MgZn₃O₄ (magnesium zinc oxide) (space group Pmm2), neutral Zn monovacancy (site 2 of 2), supercell size: 32 atoms
functional: DFT-r2SCAN
average outward displacement of the defect's nearest neighbors: 0.176 angstrom
maximum host-atom displacement: 0.185 angstrom

Nb2CrFe (space group P4/mmm), (110) surface, 8.6 Å film
functional: DFT-PBE
density of states N(E) averaged over approximately EF ± 0.2 eV: 0.878 states/eV per atom
spin polarisation in the vicinity of the Fermi level: -19.34 %
largest single-site spin moment (m_max): 1.282 μB

MgCdZr₂Ni₄In₂ (space group Amm2)
functional: DFT-PBEsol
volumetric mass density: 7.871 g/cm^3
average nearest-neighbor distance ⟨dNN⟩: 2.576 angstrom
a-axis lattice constant: 3.443 angstrom
unit-cell edge length b: 9.624 angstrom
length of lattice vector c: 9.977 angstrom
mean bond length at the Mg site for 6-fold coordination: 2.699 angstrom

bunsenite (nickel monoxide), (001) face, 6.3 Å thin film
functional: DFT-PBE
remark: not the ground state; doubtful
density of states N(E) averaged over approximately EF ± 0.2 eV: 0.835 states/eV per atom
spin polarisation in the vicinity of the Fermi level: -13.76 %
largest single-site spin moment (m_max): 1.322 μB

Hf₂Sn₆PS₁₅ (space group Cm), widely separated impurity pair
functional: r2SCAN+D3(BJ)
net μ_spin per cell: 2 μB
largest single-site spin moment (m_max): 0.465 μB

rhombohedral LaGaO3 (space group R-3c), (11-20) surface, 11.1 Å film
functional: PBEsol+D3
E_vac − E_VBM: 6.23 eV

Sn3S2Se4 (space group Cm), sheet, 2 layers
functional: DFT (LDA)
calculated Eg^dir: 0.671 eV

Cu₂WP₂Cl₂ (space group Fmm2), atomically thin sheet, 3-layer
functional: r2SCAN+D3(BJ)
average nearest-neighbor distance ⟨dNN⟩: 2.265 angstrom
thickness between the outermost atoms: 13.17 angstrom
average layer-to-layer distance: 5.204 angstrom

L12 HfRh₃
functional: r2SCAN+D3(BJ)
V/N: 14.8 A^3/atom
measured: volume = 14.96 Å³/atom (diffraction)

TaW (space group Cmmm), (010) surface, 13.8 Å film
functional: DFT (LDA)
density of states N(E) averaged over approximately EF ± 0.2 eV: 0.839 states/eV per atom

NiH (space group Fm-3m), (110) surface, 6.5 Å film
functional: DFT-r2SCAN
density of states N(E) averaged over approximately EF ± 0.2 eV: 0.608 states/eV per atom

Zr₂SSe₃ (space group Cm), atomically thin sheet, 1-layer-thick film
functional: MACE-MPA-0+D3(BJ) (machine-learned potential)
ΔHf: -1.32 eV/atom

Ru₅Si₃ (ruthenium silicide) (space group Pbam)
functional: vdW-DF2
density of states N(E) averaged over approximately EF ± 0.4 eV: 0.721 states/eV per atom

IrCu₂Al₃ intermetallic (space group Cmmm), (010) face, 18.8 Å thin film
functional: DFT-PBEsol
surface energy σ: 1.39 J/m²

gallium(II) sulfide, substitutional Br impurity at the S site in a sheet, sublattice concentration 1/18
functional: DFT-PBEsol
a-axis lattice constant: 3.603 angstrom
thickness between the outermost atoms: 5.224 angstrom
avg. dopant–NN distance (3 neighbors): 2.685 angstrom
change in the in-plane area per atom: 0.462 %

Cs₃RbBr₂I₂ (space group R-3m)
functional: DFT-PBEsol
a-axis lattice constant: 5.161 angstrom
length of lattice vector c: 51.06 angstrom
volumetric mass density: 3.797 g/cm^3
average nearest-neighbor distance ⟨dNN⟩: 3.629 angstrom
mean bond length at the Rb site for 6-fold coordination: 3.491 angstrom

Ti2Pd3 (space group Cmcm)
functional: DFT-PBE
density of states N(E) averaged over approximately EF ± 0.2 eV: 0.814 states/eV per atom

GeSnO₄ (space group Cmmm), substitutional Al impurity at the Ge site, sublattice concentration 1/4
functional: DFT-PBEsol
a-axis lattice constant: 6.466 angstrom
unit-cell edge length b: 6.552 angstrom
length of lattice vector c: 3.058 angstrom
avg. dopant–NN distance (6 neighbors): 1.932 angstrom
relative change in mean atomic volume: 0.026 %

AgCuZn₂ intermetallic (space group P4/mmm), (110) face, 8.5 Å thin film
functional: DFT (LDA)
remark: doubtful: it includes the strain energy of another functional's geometry
surface energy σ: 1.39 J/m²

Ge3Si (space group Cm)
functional: PBEsol+SOC
remark: doubtful: it includes the strain energy of another functional's geometry
ΔHf: 0.03 eV/atom

ScBiSb₂Te₆, neutral Te monovacancy (site 2 of 6) in a sheet, supercell size: 20 atoms
functional: DFT-PBEsol
remark: doubtful
electron affinity χ: 4.54 eV

Mg₂GeHfO₆ (space group R3), neutral Ge monovacancy, 40-atom cell, μi = μi(pure element)
functional: r2SCAN+rVV10
remark: doubtful: it includes the strain energy of another functional's geometry
formation energy E_f: 11.22 eV

Y₂Sc₃N₅ (yttrium scandium nitride) (space group Immm)
functional: DFT-PBE
bulk modulus K: 178 GPa

NaLiTaNbS₆ (space group R3)
functional: DFT-PBE
calculated band gap: 0.93 eV